LuHg [Pm-3m], on the lattice of LuAu; GGA-PBE; bulk modulus B0: 113 GPa
CaO2STi [P4/mmm]; r²SCAN; cell volume per atom: 14.8 Å³ per atom
SbScSe2Te [P2/m]; PBE+D3(BJ); density ρ: 5.630 g/cm3; mean nearest-neighbour (NN) spacing: 2.743 angstrom; length of lattice vector a: 7.003 angstrom; lattice parameter b: 3.985 angstrom; c-axis length: 9.864 angstrom; conventional-cell β: 104.3 °
elpasolite Cl6Cs2LaNa; GGA-PBE; cell volume per atom: 34.9 Å³ per atom
GeO6SiSn [Cc]; r²SCAN; length of lattice vector a: 9.826 angstrom; lattice parameter b: 9.030 angstrom; c-axis length: 5.450 angstrom; density ρ: 4.592 g/cm3; mean nearest-neighbour (NN) spacing: 1.717 angstrom; conventional-cell β: 109.4 °
PbSnSSe [Amm2], -1% uniaxial strain along [100]; r2SCAN+rVV10; cell volume per atom: 26.2 Å³ per atom
HgY [Pm-3m]; GGA-PBEsol; density ρ: 9.753 g/cm3; mean nearest-neighbour (NN) spacing: 3.175 angstrom; length of lattice vector a: 3.667 angstrom; Hg-site bond length averaged over the 8 nearest neighbours: 3.175 angstrom [expt.: a = 3.677 Å (CsCl type)]
wolframite-type O4ScTa [P2/c], -1.5% uniaxial strain along [001]; GGA-PBE; cell volume per atom: 11.9 Å³ per atom
Hf2N5NbZr2 [I4/mmm], +1% biaxial strain in the (110) plane; GGA-PBE; cell volume per atom: 11.9 Å³ per atom
Al3N4Sc [Pm]; MACE-MPA-0 (machine-learned potential); formation energy per atom: -1.47 eV atom⁻¹
TaNb2VO10 [Pm]; HSE; calculated Eg: 3.05 eV
Ag4GaMn2Sn [R-3m]; GGA-PBE; N(E) within ~0.2 eV of EF: 0.341 states/eV per atom; spin polarization ratio near the Fermi energy: -19.08 %; maximum atom-resolved spin moment: 3.925 Bohr magnetons
Al3As6Ga2In [Pm], +4.5% shear strain between [010] and [001]; HSE06@PBE; calculated Eg: 1.39 eV
PPb3Sb [P2], P2 order; GGA-PBEsol; formation energy per atom: 0.21 eV atom⁻¹
Nb3W2 [Fmmm]; PET-MAD-S 1.6 (machine-learned potential); formation energy per atom: -0.02 eV atom⁻¹
delafossite CuInO2 [R-3m]; MACE-MPA-0+D3(BJ) (machine-learned potential); cell volume per atom: 14.0 Å³ per atom [expt.: volume = 13.60 Å³/atom (diffraction)]
AlB3P4 [Amm2]; HSE06@PBE; calculated Eg: 1.20 eV
CrB-type BNi, +1.5% uniaxial strain along [001]; PET-MAD-S 1.6 (machine-learned potential) (remark: without LO-TO splitting); top zone-centre optical mode: 709 1/cm
vacancy-ordered double perovskite Cs2I6Pt; r²SCAN (remark: doubtful); hole effective mass mh* harmonically averaged over directions: 0.920 m_0
AlGa3O8Zn2 [R-3m], +1.5% biaxial strain in the (0001) plane; GGA-PBEsol (remark: doubtful); hole effective mass mh* harmonically averaged over directions: 1.408 m_0
AgTa2 [I4/mcm], on the lattice of Ta2Ni; WC; calculated Eg: 0.00 eV
δ-AuSn [P63/mmc]; PET-MAD-S 1.6 (machine-learned potential); cell volume per atom: 23.0 Å³ per atom [expt.: volume = 22.35 Å³/atom (diffraction)]
SnGe2SiO8 [C2]; GGA-PBE; lowest zone-center optical phonon frequency (negative if imaginary): 70.34 1/cm
ZrSiC2 [R3m], +2.4% biaxial strain in the (0001) plane; GGA-PBEsol; calculated Eg: 1.06 eV
GaAlAsSb [P3m1]; GW (G0W0@PBE); calculated Eg: 0.72 eV
AsMg3P [Cmme]; GGA-PBEsol; conduction-band effective mass: 0.28 m_0
trigonal Te [P3121]; PET-MAD-S 1.6 (machine-learned potential) (remark: doubtful: it relaxed to a cell whose proportions differ from the given one's by over 8%); bulk modulus B0: 18 GPa [expt.: bulk modulus = 23 GPa (298 K, isothermal)]
AgCuIn [P3m1]; MACE-MPA-0 (machine-learned potential); formation energy per atom: 0.14 eV atom⁻¹
Fe2Na4O5Rb2 [P42/mnm]; PBE+U; cell volume per atom: 17.5 Å³ per atom
Ge3O8Si [C2], +1.6% biaxial strain in the (010) plane; LDA; hole effective mass mh* harmonically averaged over directions: 2.918 m_0
MoSSe [P-6m2], -1.5% uniaxial strain along [11-20], other dimensions held; r2SCAN+rVV10; hole effective mass mh* harmonically averaged over directions: 0.782 m_0
gamma-Si3N4 [Fd-3m], -1.6% biaxial strain in the (110) plane; GGA-PBEsol; cell volume per atom: 8.1 Å³ per atom [expt.: unstrained Si3N4 (P63/m): volume = 10.40 Å³/atom (295 K, diffraction)]